Computed values

Ba3Ir2O9 in R-3c by HSE06 hybrid DFT → calculated electronic band gap 2.4 eV
Y3Rh4Ge13 in Pm-3n by r2SCAN meta-GGA → calculated electronic band gap 0.0 eV
stannite-type CuZn2GaS4 by TASK → calculated electronic band gap 2.6 eV
ZrMnSi2 in Immm by r2SCAN meta-GGA → calculated electronic band gap 0.0 eV
hexagonal yttrium oxysulfide by HSE06 hybrid DFT → calculated electronic band gap 4.1 eV [expt.: band gap 4.6 eV]
Cs2MoF6 in P-3m1 by r²SCAN+U → calculated electronic band gap 1.9 eV
InAl2P3 in Imm2 by DD-RSH-CAM with spin-orbit coupling → calculated electronic band gap 2.3 eV
Ba6Y2Al4O15 in P2/c by HSE06 hybrid DFT → calculated electronic band gap 5.5 eV
AgVAs2S6 in P1 by r²SCAN+rVV10 → calculated electronic band gap 0.6 eV
Cu2GaBS4 in I-4 by HSE06 hybrid DFT → calculated electronic band gap 3.1 eV
TiTaSb in I4/mmm by r2SCAN meta-GGA → calculated electronic band gap 0.0 eV
YNiAl2 in Cmcm by r2SCAN meta-GGA → calculated electronic band gap 0.0 eV
Cu2HgSiS4 in Pmn21 by HSE06 hybrid DFT → calculated electronic band gap 1.7 eV
Zn2Si2As3P in C2 by HSE06 hybrid DFT → calculated electronic band gap 1.8 eV
Sr2CdAs2 in Cmc2_1 by G0W0 with spin-orbit coupling → calculated electronic band gap 1.4 eV
Li2SO4·H2O in P2_1 by HSE06 hybrid DFT → calculated electronic band gap 7.8 eV